Calculated properties

Within HSE06 hybrid DFT, CoMgNa2F6 (R3, no. 146) is found to have a G_Hill of 35.40 GPa, a Hill Young's modulus EH of 91.84 GPa, a C11 of 131.6 GPa, a C12 of 59.24 GPa, a C13 of 52.37 GPa and a C33 of 97.21 GPa. Within LDA+U+SOC, the (0001) facet of NiLi2O2 (P-3m1, no. 164) (9.9 Å film) is found to have an ionization potential (IP) of 3.59 eV. Sc4YMg (P4/mmm, no. 123) was studied in PET-OMat-S (machine-learned potential) (remark: without LO-TO splitting), where its top zone-centre optical mode equals 230 cm^-1. Within GGA-PBEsol, PtSe (Fm-3m, no. 225) is found to have a near-Fermi-level density of states (DOS, window half-width ≈ 0.4 eV) of 0.508 states/eV per atom. V2CaO5 (Pmmn, no. 59) was studied in r2SCAN meta-GGA, where its lattice parameter a equals 3.571 Å, its cell length b equals 11.31 Å and its unit-cell edge length c equals 4.928 Å. In the lab, it shows a = 3.6 Å (X-ray diffraction, on the paper's own axes). Within GGA-PBEsol, indium incorporated on the germanium sublattice (site 3 of 10) in Ge10Si5C (Pm, no. 6) (1 in 20) is found to have an energy of substitution of 0.82 eV. A neutral aluminum-on-tin antisite (site 3 of 3) in Sn4AlAg3Sr2 (P-4m2, no. 115) (30-atom cell) was studied in r2SCAN meta-GGA, where its mean radial shift ⟨Δr⟩ of the defect's first neighbours (negative if inward) equals -0.174 Å and its max. displacement of host atoms equals 0.256 Å. Cu4Au (I4/m, no. 87) was studied in r2SCAN meta-GGA, where its lattice parameter a equals 5.881 Å, its unit-cell edge length c equals 3.683 Å, its density equals 11.76 g cm⁻³, its mean NN distance equals 2.551 Å and its shortest interatomic distance d_min equals 2.530 Å. A (110) film of MgZr2Pt (about 12 Å thick, with Ca for the outermost Mg) was studied in HSE06 hybrid DFT, where its near-Fermi-level density of states (DOS, window half-width ≈ 0.2 eV) equals 0.538 states/eV per atom. Rhodium incorporated on the zinc sublattice in spinel zinc gallium oxide (Fd-3m, no. 227) (1 in 4) was studied in DD-PBE0, where its calculated max. energy gap near EF equals 3.589 eV, its calculated HOMO-LUMO gap equals 3.589 eV, its net spin magnetic moment per cell equals 3 Bohr magnetons and its maximum local spin moment equals 2.087 Bohr magnetons. Within r2SCAN meta-GGA, the (110) facet of AlAg4 (I4/m, no. 87) (4.5 Å film) is found to have a mean NN distance of 2.702 Å, a slab thickness between the outermost nuclei of 3.117 Å and a shortest interatomic distance d_min of 2.671 Å. The (100) facet of Cu2UGe2 (I4/mmm, no. 139) (4.0 Å film) was studied in HSE06 hybrid DFT, where its net magnetization equals 0.63 μB per atom. Within MACE-MPA-0 (machine-learned potential), Co7Ti5 (P-3m1, no. 164) is found to have a lowest ω_opt(Γ) (< 0 if imaginary) of 73.44 cm^-1. Ni7Ti6 (R-3m, no. 166) was studied in HSE06 hybrid DFT, where its near-Fermi-level density of states (DOS, window half-width ≈ 0.4 eV) equals 0.679 states/eV per atom. Within r2SCAN meta-GGA, Ag8SbAsP (C2) is found to have a V/N of 19.3 Å³ per atom. Within HSE06 hybrid DFT, the (010) facet of Y5LaAs6 (C2/m, no. 12) (12.3 Å film) is found to have a vacuum work function of 3.94 eV. Within r2SCAN meta-GGA, germanium incorporated on the gallium sublattice (site 2 of 2) in Ga4BaO7 (Pmn21, no. 31) (1 in 16) is found to have a lattice parameter a of 13.16 Å, a cell length b of 5.263 Å, a unit-cell edge length c of 5.005 Å, an average of the 4 shortest interatomic distances from the doping site of 1.783 Å and a lattice volume change on a per-atom basis of 1.298 %. Within HSEsol, the (101) surface of CaIr2Zn4 (I4/mmm) (12.3 Å film) is found to have a vacuum work function of 4.84 eV. The (100) surface of SrPd2Sb2 (P4/nmm) (11.6 Å film) was studied in MS-B86bl, where its vacuum work function equals 3.83 eV. Within GGA-PBEsol, the (110) surface of CaPSe3 (P21/c) (9.0 Å film) is found to have a surface formation energy of 0.50 J/m². Within GGA-PBEsol, the (11-20) facet of Al3GaN3As (P3m1, no. 156) (6.5 Å film) is found to have a calculated band-gap energy of 0.60 eV. Within HSE06 hybrid DFT, the (11-20) facet of Mo2TaCN2 (P-6m2, no. 187) (4.3 Å film) is found to have a near-Fermi-level density of states (DOS, window half-width ≈ 0.2 eV) of 0.440 states/eV per atom. Within optB88-vdW, SnAgY2 (P4/mmm, no. 123) is found to have a bulk modulus B of 63 GPa. Within vdW-DF, the (110) facet of IrMnMoSi (F-43m, no. 216) (4.2 Å film) (remark: doubtful) is found to have a near-Fermi-level density of states (DOS, window half-width ≈ 0.2 eV) of 0.721 states/eV per atom, a spin polarization near the Fermi level of -4.35 % and a maximum local spin moment of 3.554 Bohr magnetons. Ta2W9Mo (P-3m1) was studied in r2SCAN meta-GGA, where its heat of formation equals -0.07 eV atom⁻¹. Within PBEsol+DMFT, the (100) facet of SnNbTa (I4mm, no. 107) (3.5 Å film) is found to have a largest long-lived d-shell local moment in the paramagnetic state of 0.132 Bohr magnetons, a largest equal-time local magnetic moment of any d shell of 1.772 Bohr magnetons and a quasiparticle mass renormalisation of 1.079. Titanium incorporated on the platinum sublattice in moncheite (platinum ditelluride) (25% Ti) was studied in MGGAC (remark: doubtful: the average over energy may be far from the value at the Fermi level itself, and can even change the other way), where its near-Fermi-level density of states (DOS, window half-width ≈ 0.4 eV) equals 0.258 states/eV per atom. Within OFR2, Ti3NbO8 (Cm, no. 8) is found to have a near-Fermi-level density of states (DOS, window half-width ≈ 0.4 eV) of 0.532 states/eV per atom. Within r2SCAN+rVV10, the (110) facet of PtFeTi2Sb2 (I-42d, no. 122) (8.5 Å film) is found to have a surface formation energy of 1.93 J/m². Within r2SCAN meta-GGA, lithium incorporated on the copper sublattice in kaliochalcite (KH3Cu2S2O10) (1 in 4) is found to have a lattice parameter a of 8.922 Å, a cell length b of 6.226 Å, a unit-cell edge length c of 7.558 Å, an average of the 4 shortest interatomic distances from the doping site of 2.062 Å and a lattice volume change on a per-atom basis of -0.807 %. Within HSE06 hybrid DFT, the (001) facet of Al2GaMg2 (P2/m, no. 10) (6.9 Å film) is found to have a calculated band-gap energy of 0.00 eV. Within r2SCAN meta-GGA, sulfur incorporated on the phosphorus sublattice (site 2 of 2) in Ga6P5As (P31m, no. 157) (1 in 15) is found to have a lattice parameter a of 6.735 Å, a unit-cell edge length c of 6.332 Å, an average of the 4 shortest interatomic distances from the doping site of 2.441 Å and a lattice volume change on a per-atom basis of 0.405 %.